Within LDA, the Br_Te defect (site 10 of 10) in Bi₂Ge₂Te₅ (No. 1) (site fraction 1/20) is found to have a theoretical width of the largest electronic gap close to E_F of 0.219 eV and a theoretical energy gap between occupied and unoccupied states of 0.000 eV.

Ga2Al3N5 (I4/mmm) was studied in DD-RSH-CAM, where its theoretical width of the largest electronic gap close to E_F equals 4.235 eV and its theoretical energy gap between occupied and unoccupied states equals 4.235 eV. Experimentally, Al0.6Ga0.4N (alloy, wurtzite, P63mc) has a band gap of 4.72 eV (film, 295 K, optical transmission).

The Cr_Mn defect in λ-MnO₂ (site fraction 1/8) was studied in r²SCANh (remark: not the ground state), where its theoretical width of the largest electronic gap close to E_F equals 1.626 eV, its theoretical energy gap between occupied and unoccupied states equals 1.626 eV, its total spin magnetic moment of the cell equals 23 μ_B and its largest atomic spin magnetic moment equals 2.769 μ_B. When undoped MnO2 (phase not stated) is measured, the band gap is 0.25 eV.

Within WC, a neutral S vacancy in MgB2S4 (I4/m) (56-atom cell) is found to have a theoretical width of the largest electronic gap close to E_F of 1.888 eV and a theoretical energy gap between occupied and unoccupied states of 1.888 eV.